First-principles data

crystal; symmetry; case; method; result
LiIrO₃; Pmma, No. 51; no spin; r2SCAN meta-GGA; "mass density 7.98 g/cm3; energy of cohesion 4.69 eV/atom; density of states at the Fermi level 0.509 per eV per atom"
CaSiP2; P41212; -; HSEsol; calculated E_gap 1.63 eV
CdAlAsSe; R3m, No. 160; In atom occupying a Cd lattice site; the study of a defect (r2SCAN+rVV10, against HSE06's band edges); defect formation energy E_f (EF at midgap, most favorable chemical potentials) 0.07 eV
Zr₂BS MAX phase; -; (0001) facet; the study of adsorption in HSE06 (starting from r2SCAN's structures); ΔE_H* (HSE06) -1.09 eV
Cs2HgSiTe4; I-42m; (110) surface; r2SCAN+rVV10; specific surface energy 0.25 J m-2
Ba3Sn2; P43212; pH: 7; a Pourbaix diagram (r2SCAN+rVV10, with tabulated energies of ions and oxides); "Pourbaix decomposition energy at pH 7 and 1.23 V 5.99 eV/atom; fraction of non-O, non-H atoms dissolved or released as gas at pH 7 and 1.23 V 60 %; PBR based on oxygen-containing solid products (pH 7, 1.23 V) 0.4"
CaZn4O5; P3m1; -; r2SCAN+rVV10; net spin moment 0.00 μB per atom
Ca27CrO9(O2)22; I4mm; -; r2SCAN meta-GGA; average volume per atom 12.6 A^3/atom